Ni3Ca4C5 [C2/m, monoclinic], treated as non-magnetic; r²SCAN; ρ 3.32 g/cc; cohesive energy per atom 5.26 eV/atom; density of states at the Fermi energy 0.17 per eV per atom
ZrAsTe [Pnma, orthorhombic]; r²SCAN; magnetic moment per atom 0.00 μB/atom
InBi3Te6 [R3m, rhombohedral]; HSE; calculated electronic band gap 0.49 eV
Pb2CaTeO6 [C2/c, monoclinic]; r²SCAN; calculated electronic band gap 3.45 eV
ZrTaN3 [R-3]; r²SCAN; calculated electronic band gap 1.96 eV
C2I5Cl9 [P1, triclinic]; r²SCAN+D4; ρ 3.04 g/cc; E_compound − E_competing phases 102 meV per atom
fluorite-type ytterbium difluoride; r²SCAN+rVV10; cell volume per atom 14.0 Å3/atom
Nb2ClF7 [Cm]; r²SCAN+rVV10; cell volume per atom 15.8 Å3/atom
nickel monogermanide [P63/mmc, hexagonal]; r²SCAN; ΔH_f -0.24 eV/atom
RuRb3O4 [P-1, triclinic]; r²SCAN; cell volume per atom 19.6 Å3/atom
Pb4LiCs3 [Cmcm, orthorhombic]; r²SCAN; cell volume per atom 43.1 Å3/atom
Mn3CdO4 [P-43m, cubic]; r²SCAN+U; ρ 5.06 g/cc; E_compound − E_competing phases 42 meV per atom
uranous-uranic oxide [Cmmm, orthorhombic]; harmonic phonons (r²SCAN+U, with PBEsol+U's Born charges); lowest optical phonon frequency at Γ from r2SCAN+U (negative if imaginary) 44 cm-1; r2SCAN+U maximum zone-center phonon frequency without the nonanalytic correction 720 cm-1; r2SCAN+U frequency of the lowest cell-doubling zone-boundary phonon (imaginary modes listed as negative) -12 cm-1; maximum phonon frequency ω_max calculated with r²SCAN+U 835 cm-1
Fe2TaSi [Fm-3m]; r²SCAN; highest magnetic moment on any atom 1.34 μB; μ_0M_s 0.00 T; magnitude of the spin polarisation of the Fermi-level density of states 0.0 %; ferromagnetic stabilization energy relative to the lowest competing magnetic order -93 meV per magnetic atom
CeLa2Te2Br5 [I4/mmm, tetragonal]; r²SCAN+U; ρ 5.50 g/cc; E_compound − E_competing phases 136 meV per atom
MoNbTe3I [P3m1, trigonal]; HSE; calculated electronic band gap 0.67 eV
lithium aluminum nitride [Pn-3m, cubic]; HSE; calculated E_g (direct) 3.52 eV; vs measured: Li3AlN2 (Ia-3): band gap = 4.4 eV (direct)
Ir3InS6 [R3, rhombohedral]; r²SCAN; cell volume per atom 17.7 Å3/atom
Cs2CuSbCl6 [Fm-3m]; HSE; calculated electronic band gap 1.85 eV; vs measured: Cs2CuSbCl6 (double perovskite, Fm-3m): optical gap = 1.5 eV (film, 298 K, direct, UV-Vis Tauc plot)
Zn4ON2 [R3m, rhombohedral]; r²SCAN+rVV10; cell volume per atom 11.6 Å3/atom
AlAsO4 [I41md]; diffusion Monte Carlo on cohesion (with LDA's fixed nodes, against r²SCAN); DMC correction to the cohesive energy 0.04 eV/atom
zinc dihydroxide [R-3m, rhombohedral]; r²SCAN+rVV10; ρ 4.01 g/cc; cohesive energy per atom 3.69 eV/atom; vs measured: Zn(OH)2 (orthorhombic, P212121): density = 3.053 g/cm³ (298 K)
trisodium hexafluoromanganate [P-1, triclinic]; r²SCAN+U; cell volume per atom 12.3 Å3/atom; vs measured: Na3MnF6 (P21/c): volume = 12.55 Å³/atom (diffraction)
Sr2PBr [R-3m, rhombohedral]; HSEsol; ΔH_f -1.74 eV/atom
CuFe2As2O10H2 [P-1, triclinic]; r²SCAN+U; highest magnetic moment on any atom 3.96 μB; μ_0M_s 0.00 T
Li13Sn2 [P-3m1]; GGA-PBE; ρ 1.95 g/cc; cohesive energy per atom 2.05 eV/atom; density of states at the Fermi energy 0.28 per eV per atom
Zr3La2Si4 [P21/c, monoclinic]; r²SCAN; magnetic moment per atom 0.06 μB/atom
Hg2CsCl3 [P4/mmm, tetragonal]; HSE; calculated E_g (direct) 2.23 eV; ρ 4.77 g/cc; E_compound − E_competing phases 89 meV per atom
UAcRb2Se4 [R-3m, rhombohedral]; GGA-PBE; ρ 5.72 g/cc; E_compound − E_competing phases 22 meV per atom; cohesive energy per atom 4.24 eV/atom; density of states at the Fermi energy 0.57 per eV per atom
Mg2OCl2 [I4/mmm]; the learned potential PET-MAD, at its own relaxed structure and not DFT's; volume V from ML-potential-only geometry optimization 19.09 Å3/atom; MLIP formation energy of the MLIP-relaxed structure -2.278 eV/atom; energy above the hull after geometry optimization with a machine-learning force field alone 214 meV per atom
Zn2MnAs2 [P-3m1, trigonal]; r²SCAN+rVV10; ΔH_f -0.24 eV/atom
PdCoTl2F6 [P4/mmm, tetragonal]; r²SCAN+U; highest magnetic moment on any atom 2.58 μB; μ_0M_s 0.00 T; ferromagnetic stabilization energy relative to the lowest competing magnetic order -181 meV per magnetic atom